Computed values

With DFT-r2SCAN, we obtain for NbWAlC (P63mc) a density of electronic states g(E) within roughly 0.4 eV on either side of the Fermi level of 0.398 states/eV per atom. Calculations on Pt3Co3MoFe (Pmm2) (2 + 2 superlattice) with DFT-PBE yield a ΔH_f of -0.12 eV per atom. With DFT-r2SCAN, we obtain for Al2In2PNSb2 (P3m1) (2 + 2 superlattice) a density of electronic states g(E) within roughly 0.4 eV on either side of the Fermi level of 0.116 states/eV per atom. With SevenNet-l3i5 (machine-learned potential), we obtain for ZnMgPI (Pc) (2 + 2 superlattice) a bulk modulus K of 28 GPa. With DFT (LDA), we obtain for a 2D form of SnS2 (two layers, turned 180°, S over S) a VBM depth below vacuum of 6.87 eV. Calculations on Ni3Sn (Pmmn) with DFT-PBEsol yield an average volume per atom of 12.4 Å³ per atom. When Ni3Sn (Fm-3m) is measured, the volume is 13.37 Å³/atom (diffraction). With PET-OMat-S (machine-learned potential), we obtain for Co3Ge2 (P-6m2) an average volume per atom of 13.0 Å³ per atom. With PET-MAD-S 1.6 (machine-learned potential), we obtain for AlGaIn2As2P2 (Pmm2) (3 + 3 superlattice) an average volume per atom of 24.2 Å³ per atom. With r²SCAN+rVV10, we obtain for a 2D form of MoTe2 (two layers, turned 180°, Te over Te) a computed E_g (direct) of 1.175 eV. With DFT-PBE, we obtain for Ta2Ti2Si3Ge (Pm) a computed electronic band gap of 0.00 eV. Calculations on Na2Bi2S3Te (Cm) with PET-OMat-S (machine-learned potential) yield an average volume per atom of 26.8 Å³ per atom. Calculations on MnAs (P63/mmc) with DFT-PBEsol yield a density of electronic states g(E) within roughly 0.4 eV on either side of the Fermi level of 0.791 states/eV per atom, a spin polarisation in the vicinity of the Fermi level of -23.39 % and a largest local magnetic moment (spin contribution) of 2.507 μB. Experiment gives MnAs (P63/mmc) an ordered moment of 3.4 μB (NiAs type, for Mn).